Calculations on SnSb2Te4 (R-3m, #166) with rVV10 yield a volume per atom of 34.3 Å^3/atom. Experimentally, it has a volume of 31.94 Å³/atom (diffraction).

With DFT (PBE), we obtain for the (11-20) face of CoAg (P-6m2, #187) (6.7-Å-thick slab) a net spin moment of 0.86 μ_B/atom.

With DFT (PBE), we obtain for the (001) face of ZnSnO3 (C2/m, #12) (15.3-Å-thick slab) a ⟨d_NN⟩ of 1.987 angstrom, a slab thickness between the outermost nuclei of 14.44 angstrom and a minimum nearest-neighbour distance of 1.889 angstrom.

Calculations on a neutral oxygen vacancy (site 1 of 8) in Hf2TiGeO8 (Cm, #8) (36-atom supercell) with DFT (PBE) yield a calculated largest spacing between adjacent energy levels near the Fermi level of 2.563 eV and a calculated ε(lowest unoccupied) − ε(highest occupied) of 0.135 eV.

Calculations on a substitutional chlorine impurity at the oxygen site in O3-type NaCoO2 (7.14% Cl doping) with DFT (PBE) yield a lattice parameter along the a axis of 2.981 angstrom, a lattice parameter c of 15.94 angstrom, an average distance from the dopant site to its 3 nearest neighbors of 2.231 angstrom and an atomic volume change ΔΩ/Ω_0 of 5.326 %.

With DFT (PBEsol), we obtain for LiRuIn2 (Fm-3m) a density of states within about 0.2 eV of the Fermi energy of 0.493 states/eV per atom and an average v_F of 6.457 10⁵ m/s.

Calculations on a neutral Se vacancy in Sc2MnSe4 (Fd-3m) (28-atom cell, from the pure elements) with DFT (PBE) (remark: doubtful: a reported test of magnetic order or of stability may not show what is said of it) yield a ΔE_f of 3.43 eV.

Calculations on NiWO4 (P2/c) with HSEsol (remark: not the ground state) yield a highest spin moment of any atom of 1.691 μ_B. Experimentally, NiWO4 (P2/c) has an ordered moment of 2.25 μB (for Ni, by neutron diffraction, on a single crystal).

With PET-OMat-S (machine-learned potential), we obtain for CoAg2Sn2 (P-6m2, #187) a c44 of 36.93 GPa, a ν (Hill average) of 0.314, a v_L (polycrystal) of 4.028 km s⁻¹, a v_t (polycrystal) of 2.099 km s⁻¹ and a Debye characteristic temperature from elastic data of 260.6 K.

Calculations on the (100) face of low cristobalite (SiO2) (12.7-Å-thick slab) with r2SCAN meta-GGA yield an electron affinity of 4.32 eV. In experiments on SiO2 (amorphous), the electron affinity is 0.9 eV (300 K, approximate).

With DFT (PBE), we obtain for N substituting for O (3-fold site) in SnSiO4 (Cmmm) (1 in 16) a calculated largest spacing between adjacent energy levels near the Fermi level of 1.006 eV and a calculated ε(lowest unoccupied) − ε(highest occupied) of 0.557 eV.

Calculations on the (11-20) surface of GaAlB2N4 (P3m1) (4.3 Å film) with HSE06@PBE yield a calculated energy band gap of 2.76 eV.

Calculations on Mg3Zn3Te5Se (P31m) with HSE06@PBE yield a calculated energy band gap of 1.90 eV.

Calculations on a substitutional gallium impurity at the aluminum site (site 2 of 2) in ordered AlAs0.5Sb0.5 (P2, #3) (1 out of 12) with DFT-LDA yield a substitutional energy of 0.24 eV.

With DFT (PBE), we obtain for the (0001) face of dhcp Co (4.0-Å-thick slab) (remark: doubtful: it includes the strain energy of another functional's geometry) a surface energy per unit area of 2.06 J/m2. In the lab, Co (phase not stated) shows a mean surface energy of 1.95 J/m² (at melting point).

With r2SCAN meta-GGA, we obtain for the (001) face of rocksalt NbC (Fm-3m, #225) (11.1-Å-thick slab) a ⟨d_NN⟩ of 2.184 angstrom, a slab thickness between the outermost nuclei of 9.067 angstrom and a minimum nearest-neighbour distance of 2.099 angstrom.